Computed values

At the HSE06@PBE level, a sheet of WSSe [R3m] (2 layers) shows a calculated bandgap energy of 1.56 eV. Experiment gives WSSe (R3m) an optical gap of 1.84 eV (film, 1 layer, photoluminescence band centre). At the HSE06 level, InAl2Sc4YN8 [Pm] (remark: doubtful: it includes the strain energy of another functional's geometry) shows an energy relative to the composition-weighted average of YSc4In3N8 and YSc4Al3N8 in their Pm forms of 9.948 meV/atom. According to PBE+D3(BJ), a 2D sheet of SnZr2HfS8 [Cm] (1 layer thick) has a formation enthalpy of -1.27 eV per atom. According to PET-MAD-S 1.6 (machine-learned potential), tetragonal InTe [I4/mcm] has an atomic volume of 33.2 Å³/atom. As measured, InTe (Fm-3m) has a volume of 29.22 Å³/atom (diffraction). At the PET-OMat-S (machine-learned potential) level, MnVN (110) [I41md] (7.0 Å thick layer) shows a γ_surf of 2.08 J m⁻². At the PBEsol level, a neutral O vacancy (site 4 of 6) in Hf3ZrO8 [Amm2] (24-atom cell, from the pure elements) (remark: doubtful: it includes the strain energy of another functional's geometry) shows a defect formation energy of 6.31 eV. At the PBEsol level, the (11-20) surface of Ti4SiPd [P-6m2] (6.7 Å film) shows a work function of 4.19 eV. According to HSE06, the (100) surface of Mg6SiGe2 [Immm] (4.5 Å film) has an electron affinity χ of 3.10 eV. At the PET-OMat-S+D3(BJ) (machine-learned potential) level, Zn3Mg3TeSe5 [P31m] shows an atomic volume of 25.2 Å³/atom. According to PET-OMat-S (machine-learned potential), VTi2N3 (001) [I4/mmm] (12.5 Å thick layer) has a γ_surf of 0.85 J m⁻². At the PBEsol level, beta-Co (111) (8.0 Å thick layer) shows a work function of 5.11 eV. In the lab, Co (fcc, Fm-3m) shows a work function of 5 eV. At the PBE+D3(BJ) level, TeSeO6 [P21/c] (remark: doubtful: it includes the strain energy of another functional's geometry) shows a formation enthalpy of -0.37 eV per atom. According to rev-vdW-DF2, a neutral molybdenum self-interstitial in ordered MoS1.5Se0.5 [P-3m1] (36-atom supercell, referenced to the pure elements) (remark: doubtful: it includes the strain energy of another functional's geometry) has a defect formation energy of 3.67 eV. According to PET-MAD-S 1.6 (machine-learned potential), C40 NbGe2 has a formation enthalpy of -0.33 eV per atom. Experimentally, it has a formation enthalpy of -87.1 kJ/mol, or -0.301 eV/atom (hexagonal, 298 K, derived from disproportionation temperature and thermodynamic data). At the PET-OMat-S (machine-learned potential) level, AuGaAl [F-43m] shows a bulk modulus B of 84 GPa. At the r2SCAN level, the (11-20) surface of B2PSb [P3m1] (6.9 Å film) shows an E_vac − E_VBM of 4.98 eV.